First-principles data

[r2SCAN+D3(BJ)] C2HCl5 (space group Pnma, #62), pressure: 2 GPa: volume = 19 Å³/atom
[GGA-PBEsol] Na6PNbS8 (space group P-4m2, #115): volume = 40 Å³/atom
[SevenNet-0 (machine-learned potential)] TiWMn4 (space group P-3m1): volume = 13 Å³/atom
[GGA-PBEsol] Ti3MoSi4 (space group Pmmm, #47): volume = 14 Å³/atom
[r2SCAN+rVV10] ZrSPo (space group Pnma, #62), ε_[100] = +1%, uniaxial: volume = 29 Å³/atom
[rVV10] P (space group R-3m, #166): volume = 26 Å³/atom; vs expt.: P (Cmce): volume 19.03 Å³/atom (293 K, diffraction)
[PET-OMat-S (machine-learned potential)] Ta2NbN3 (space group P-6, #174): volume = 12 Å³/atom
[r²SCAN] Cd2Hg2STe3 (space group R3m): volume = 33 Å³/atom
[SevenNet-l3i5 (machine-learned potential)] LiNaBi2Te4 (space group Cmmm, #65): volume = 31 Å³/atom
[r²SCAN] In3Ga4AlAs8 (space group Pm, #6), +1% (010) biaxial strain: volume = 25 Å³/atom
[rev-vdW-DF2] PbSnSe2 (space group P4/mmm, #123): volume = 30 Å³/atom
[r2SCAN+D3(BJ)] Mo3PtS7Te (space group Pm, #6): volume = 20 Å³/atom
[r²SCAN] RbKCl2F12 (space group R-3), -2% biaxial strain in the (11-20) plane: volume = 14 Å³/atom
[GGA-PBEsol] Lu6TeO12 (space group R-3, #148): volume = 13 Å³/atom
[HSE] CaMgO4 (space group R-3, #148), P-1 atomic arrangement with 50% mixed pairs: volume = 11 Å³/atom
[r2SCAN+D3(BJ)] C6N6Se3 (space group P21, #4), pressure: 2 GPa: volume = 14 Å³/atom; vs expt.: C6N6Se3 (Pbca) at ambient pressure: volume 18.94 Å³/atom (200 K, diffraction)